Simulation summary

Crystal; Space group; System; experiment; Method; Remark; Result
Ga2AlP3; P3m1; -; -; LDA; -; static dielectric constant 11.8
α-CsCl; Pm-3m; +1.5% biaxial strain in the (001) plane; "unstrained CsCl (Pm-3m): electronic permittivity = 2.62; unstrained CsCl (cubic, Pm-3m): refractive index = 1.712 (single crystal, at 300 nm, 298 K)"; PBE; -; "mean electronic relative permittivity 2.703; long-wavelength refractive index (mean over directions) 1.644; birefringence (extraordinary less ordinary index) -0.003"
LaCaAlTiO6; F-43m; -; -; SevenNet-0 (machine-learned potential); -; "shear modulus (Hill average) 99.92 GPa; Young's modulus (Hill average) 253.6 GPa; elastic constant C11 304.9 GPa; elastic constant C12 122.0 GPa; elastic constant C44 106.0 GPa; Poisson's ratio (Hill average) 0.269"
AlBN2; No. 156; biaxial ε_∥ = +4.5%, (0001) plane; -; PBEsol; -; "lowest optical phonon at the zone centre (negative if imaginary) 292.3 cm⁻¹; mean electronic relative permittivity 5.015"
NiSi2; No. 225; uniaxial strain ε = +2.4% along [001]; -; GFN1-xTB (tight binding); -; "energy relative to the unstrained cell -0.859 meV/atom; uniaxial stress, positive in tension -0.506 GPa"
Cr2MnO4; No. 216; biaxial ε_∥ = +2%, (001) plane; unstrained Cr2MnO4 (Fd-3m): saturation moment per atom = 0.176 μB; PBEsol+U; -; net magnetic moment 0.86 μB/atom
fcc Ir; Fm-3m; -; volume = 14.15 Å³/atom (diffraction); LDA; -; volume 13.8 Å³/atom
PbCdMnFe; No. 99; 3 GPa; -; LDA; -; net magnetic moment 1.53 μB/atom
SnTiS4; No. 164; biaxial ε_∥ = +0.8%, (0001) plane; -; GW (G₀W₀@PBE); -; theoretical band gap 1.11 eV
ordered In0.75Ga0.25Te; -; 2D sheet, biaxial in-plane strain ε = +4.5%; -; HSE06@PBE; doubtful; electron affinity 4.45 eV
TiCoNi2Al2; Amm2; -1.6% uniaxial strain along [010]; -; r2SCAN; -; "lattice constant a 4.049 Å; lattice constant b 3.984 Å; lattice constant c 9.127 Å; density 6.274 g/cm³; mean distance to the nearest neighbour 2.412 Å; shortest distance from Ti to its first shell of neighbours 2.432 Å"
MgCrPBr; Pmm2; +4.5% shear strain between [010] and [001]; -; HSE06; -; largest spin moment on one atom 3.850 μB
NbTaLi2O6; No. 146; -; -; PBEsol0; -; theoretical smallest direct gap 5.697 eV
LiInO2; R-3m; +1.5% uniaxial strain along [0001]; LiInO2 (I41/amd): optical gap = 4.0 eV (from a Tauc plot, at an unstated temperature, by diffuse reflectance, on a powder); HSE06@PBE; -; theoretical band gap 3.85 eV
FeTlPO4; No. 15; -; -; r2SCAN; -; net magnetic moment 0.00 μB/atom
hexagonal NiMg2; -; -; formation enthalpy = -36.3 kJ/mol (calorimetry); PW91; doubtful: it includes the strain energy of another functional's geometry; formation energy -0.15 eV/atom
ErHF; F-43m; at 12 GPa; -; PBE; -; "density of states within about 0.2 eV of the Fermi level 2.080 states/eV per atom; mean Fermi velocity 0.220 10⁵ m/s; spin polarisation near the Fermi level -99.60 %; largest spin moment on one atom 2.264 μB"
ordered PbSe0.5Te0.5; No. 26; biaxial ε_∥ = +3%, (100) plane; -; PBEsol; -; "longest distance from Te to its first shell of neighbours 3.420 Å; strain normal to the (100) plane -1.945 %"
MnSe; R-3m; -; -; WC; -; largest spin moment on one atom 4.107 μB
NaZnCO3F; P-6m2; at 4 GPa; -; GW (G₀W₀@PBE); -; theoretical band gap 4.81 eV
MnCo; Pm-3m; -; -; optB86b-vdW; -; "density of states within about 0.2 eV of the Fermi level 0.906 states/eV per atom; mean Fermi velocity 3.185 10⁵ m/s; spin polarisation near the Fermi level 80.25 %; shear modulus (Hill average) 108.1 GPa; Young's modulus (Hill average) 277.0 GPa; elastic constant C11 315.5 GPa"
Ag2Mo5; No. 69; biaxial ε_∥ = -0.75%, (001) plane; -; PBEsol; -; "density of states within about 0.2 eV of the Fermi level 0.675 states/eV per atom; energy relative to the unstrained cell 2.655 meV/atom; mean in-plane stress, positive in tension -3.453 GPa"
Ti2Si3C5; No. 160; under uniaxial strain of +1.6% in the [1-100] direction, other dimensions fixed; -; r2SCAN; doubtful; mean electron effective mass 0.76 m_e
CuC2N2Se2; -; 2D sheet, constrained to the CuC2N2S2 lattice; -; LDA; -; "mean distance to the nearest neighbour 1.434 Å; height between the outermost atoms 3.652 Å; mean distance from the Se site to its first shell of neighbours 1.765 Å"